Calculated properties

HSE06 run on tetragonal Ba5Bi2OS (P4/mmm) finished: theoretical energy band gap = 1.02 eV
HSE06 run on Cr2Se9 (C2/c) finished: theoretical energy band gap = 1.17 eV
HSE06 run on monoclinic BrClHg (P21/m) finished: theoretical energy band gap = 3.36 eV
r²SCAN+rVV10 run on orthorhombic Ca2SnTe3 (Immm) finished: theoretical energy band gap = 1.32 eV
HSE06 run on monoclinic Ag3Cl2F6Sb (C2/m) finished: theoretical energy band gap = 2.96 eV
r²SCAN+rVV10 run on C16H24Mn3N22O10 (P-1) finished: theoretical energy band gap = 1.17 eV
HSE06 run on BaMoSbO6 (P312) finished: theoretical energy band gap = 2.10 eV
HSE06 run on zircon-type LuO4V finished: theoretical energy band gap = 4.48 eV; vs measured: band gap = 3.87 eV (luminescence excitation spectra)
HSE06 run on orthorhombic RaNiCm2O5 (Immm) finished: theoretical energy band gap = 3.73 eV
HSE06 run on tetragonal CLi2N2 (I4/mmm) finished: theoretical energy band gap = 4.89 eV
HSE06 run on orthorhombic AgCaF3 (Cmmm) finished: theoretical energy band gap = 3.59 eV
HSE06 run on orthorhombic Ce2OS2 (Pnma) finished: theoretical energy band gap = 2.43 eV
r²SCAN run on orthorhombic InLa2Zn3 (Fmmm) finished: theoretical energy band gap = 0.00 eV
HSE06 run on Ba3SrRe2O9 (P63/m) finished: theoretical energy band gap = 1.31 eV
r²SCAN+U+rVV10 run on trigonal BiCl6TlV (P-31c) finished: theoretical energy band gap = 2.42 eV
HSE06 run on monoclinic As3CuNa3 (C2/m) finished: theoretical energy band gap = 0.00 eV
HSE06 run on monoclinic Ge2K2O7Zr (C2/c) finished: theoretical energy band gap = 5.94 eV
HSE06 run on CsCoF4 (I4/mcm) finished: theoretical energy band gap = 4.24 eV
HSE06 run on monoclinic Na3Pu2SbTe6 (C2/m) finished: theoretical energy band gap = 1.90 eV
r²SCAN+rVV10 run on KSrGeCl5 (C2/c) finished: theoretical energy band gap = 4.21 eV
r²SCAN run on Ti2V4C3S3 (C2/c) finished: theoretical energy band gap = 0.00 eV
HSE06 run on monoclinic F6GaRb3 (P21/c) finished: theoretical energy band gap = 8.24 eV
HSE06 run on monoclinic C8H2O3Cl2 (C2/c) finished: theoretical energy band gap = 3.51 eV
r²SCAN+rVV10 run on KGaAl2Br8 (R-3) finished: theoretical energy band gap = 4.10 eV